{"formula": "VTiGe2Si2", "sg": "F222", "xc": "DFT-LDA", "calculated Eg [eV]": 0.00}
{"formula": "orthorhombic Mg3SnZr2O9", "sg": "Cmmm, #65", "case": "pressurized to 12 GPa", "xc": "optB88-vdW", "remark": "doubtful", "directionally averaged hole effective mass (harmonic mean) [m_e]": 1.474}
{"formula": "cubic Mn", "sg": "Im-3m, #229", "xc": "DFT (PBE)", "remark": "not the ground state", "V/N [Å³/atom]": 10.9, "experimental value": "Mn (I-43m): volume 12.20 Å³/atom (diffraction)"}
{"formula": "rhombohedral TlBiTe2", "sg": "R-3m, #166", "xc": "HSE06@PBE", "calculated lowest direct bandgap [eV]": 0.721}
{"formula": "orthorhombic Ag5NiSn2", "sg": "Pmm2, #25", "xc": "SevenNet-l3i5 (machine-learned potential)", "E_f [eV atom⁻¹]": -0.01}
{"formula": "rhombohedral SnSi6C7", "sg": "R3m, #160", "case": "ε_biax = +2% in the (0001) plane", "xc": "DFT (PBEsol)", "directionally averaged hole effective mass (harmonic mean) [m_e]": 0.626, "E(ε) − E(0) [meV/atom]": 13.85, "average of the two in-plane principal stresses (tension taken as positive) [GPa]": 9.701}
{"formula": "trigonal BiGaPAs", "sg": "P3m1, #156", "xc": "DFT (PBEsol)", "lowest optical-branch frequency at the BZ center (negative for an imaginary mode) [cm^-1]": 26.85}
{"formula": "rhombohedral LuTlPI", "sg": "R3m, #160", "case": "ε_biax = -3.6% in the (0001) plane", "xc": "PBE+D3(BJ)", "strain along the (0001) plane normal [%]": 2.546}
{"formula": "cubic CaSnO3", "xc": "HSE06@PBE", "calculated Eg [eV]": 3.51, "experimental value": "CaSnO3 (Pnma): optical gap 4.44 eV (at an unstated temperature)"}
{"formula": "monoclinic Sn3Si5", "sg": "Cm, #8", "xc": "HSE06@PBE", "calculated lowest direct bandgap [eV]": 0.742}
{"formula": "VPtS4", "sg": "P2/m", "xc": "rev-vdW-DF2", "net magnetic moment μ [Bohr magnetons per atom]": 0.17}
{"formula": "WS2", "case": "2D sheet", "xc": "HSE06@PBE", "calculated lowest direct bandgap [eV]": 2.559}
{"formula": "orthorhombic TiW2MoSi8", "sg": "Cmmm, #65", "xc": "DFT (PBEsol)", "E_f [eV atom⁻¹]": -0.52}
{"formula": "anatase HfO2", "case": "sheared by +1.2% between the [110] and [001] axes", "xc": "DFT (PBE)", "calculated Eg [eV]": 4.64, "experimental value": "unstrained HfO2 (amorphous): band gap 5.7 eV (electron energy loss spectroscopy)"}
{"formula": "CdGe2Br6", "sg": "P-3m1", "xc": "rev-vdW-DF2", "ρ [g/cm3]": 4.624, "mean nearest-neighbor separation [angstrom]": 2.822, "unit-cell parameter a [angstrom]": 4.011, "lattice constant c [angstrom]": 19.00, "average Br-site bond length (3 nearest neighbors) [angstrom]": 2.822}
{"formula": "Si5GeP8", "sg": "Pm", "case": "-3% biaxial strain in the (010) plane", "xc": "SevenNet-0 (machine-learned potential)", "V/N [Å³/atom]": 20.4}
{"formula": "orthorhombic AlB3P4", "sg": "Pmm2, #25", "case": "pressurized to 1.5 GPa", "xc": "hybrid DFT (HSE06)", "calculated Eg [eV]": 0.52}
{"formula": "orthorhombic SnO", "sg": "Pmn21, #31", "case": "-0.5% [001] uniaxial strain", "xc": "PBE+D3(BJ)", "unit-cell parameter a [angstrom]": 3.353, "ρ [g/cm3]": 6.051, "mean nearest-neighbor separation [angstrom]": 2.154, "shortest O–X distance (X in the first shell) [angstrom]": 2.154, "mean ε_trans [%]": 0.111, "experimental value": "unstrained SnO (tetragonal, P4/nmm): density 6.446 g/cm³"}
{"formula": "monoclinic Ca3Mg3N4", "sg": "P2/m, #10", "xc": "hybrid DFT (HSE06)", "calculated lowest direct bandgap [eV]": 1.244}
{"formula": "A-type Gd2O3", "xc": "PBE0", "calculated Eg [eV]": 6.33, "experimental value": "Gd2O3 (Ia-3): band gap 5.3 eV (approximate)"}
{"formula": "monoclinic Cu2In2Se3S", "sg": "C2, #5", "case": "+0.8% [010] uniaxial strain", "xc": "DFT (PBE)", "remark": "doubtful", "mean ε_trans [%]": -0.274}
{"formula": "monoclinic SnGe3Si2N8", "sg": "Pm, #6", "case": "ε_biax = +0.5% in the (001) plane", "xc": "DFT (PBE)", "V/N [Å³/atom]": 12.7}
{"formula": "cubic La3MnBr3", "sg": "Pm-3m, #221", "case": "magnetic moments reversed on every other (110) plane", "xc": "DFT (PBE)", "remark": "doubtful", "net magnetic moment μ [Bohr magnetons per atom]": 0.00}
{"formula": "rhombohedral LiBiSe2", "sg": "R-3m, #166", "xc": "DFT (r2SCAN)", "calculated Eg [eV]": 1.32}